DFT results

Experiment gives Sr2PbO4 (Pbam) an optical gap of 1.75 eV (roughly, at room temperature, by diffuse reflectance, on a powder).
Q: What does HSE06 give for tetragonal Sr2PbO4 (I4/mmm, tetragonal)?
A: The calculated smallest direct gap is 3.291 eV.

Q: What does SG4 give for monoclinic ordered Cu2ZrSe1.5S1.5 (Cm, monoclinic)?
A: The volume per atom is 19.2 Å³ per atom.

Task: estimate the r2SCAN+D3(BJ)-ATM result for CdMgS2 (Pmn21) (+2.4% uniaxial strain along [001]) (remark: without LO-TO splitting).
Answer: highest-frequency Γ mode without LO–TO splitting 357 1/cm

Task: estimate the HSE06 result for triclinic Cs2RbK3TeS2Se3 (P1, triclinic).
Answer: average distance d_avg from Cs to the 12 nearest atoms 4.086 Å